First-principles data

When Zn$_{4}$Te$_{3}$S [P-43m, No. 215] is calculated with MACE-MPA-0+D3(BJ) (machine-learned potential), the mean atomic volume is 26 Å3/atom. As measured, Ti (P63/mmc) has a volume of 17.66 Å³/atom (diffraction). We ran PBEsol on ω-titanium and found that its mean atomic volume is 17 Å3/atom. When MgCdTe$_{2}$ [R3m, No. 160] is calculated with PET-OMAD-S (machine-learned potential), the mean atomic volume is 34 Å3/atom. We ran MACE-MPA-0 (machine-learned potential) on AgAu$_{2}$ [Immm, No. 71] and found that its mean atomic volume is 18 Å3/atom. When In$_{2}$SeS [Pmn2$_{1}$, No. 31] is calculated with r2SCAN+D3(BJ)-ATM, the mean atomic volume is 26 Å3/atom. We ran PBEsol on Ba$_{2}$TiZrO$_{6}$ [P4/mmm, No. 123] and found that its mean atomic volume is 14 Å3/atom. When NbSe2 (P63/mmc) is measured, the volume is 21.44 Å³/atom (diffraction). We ran PBE+D3(BJ) on niobium diselenide (NbSe$_{2}$) [P6$_{3}$/mmc, No. 194] and found that its mean atomic volume is 21 Å3/atom. Experimentally, Rb2SnO2 (P212121) has a volume of 24.10 Å³/atom (diffraction). We ran r2SCAN+D3(BJ) on Rb$_{2}$SnO$_{2}$ [P2$_{1}$2$_{1}$2$_{1}$, No. 19] and found that its mean atomic volume is 24 Å3/atom.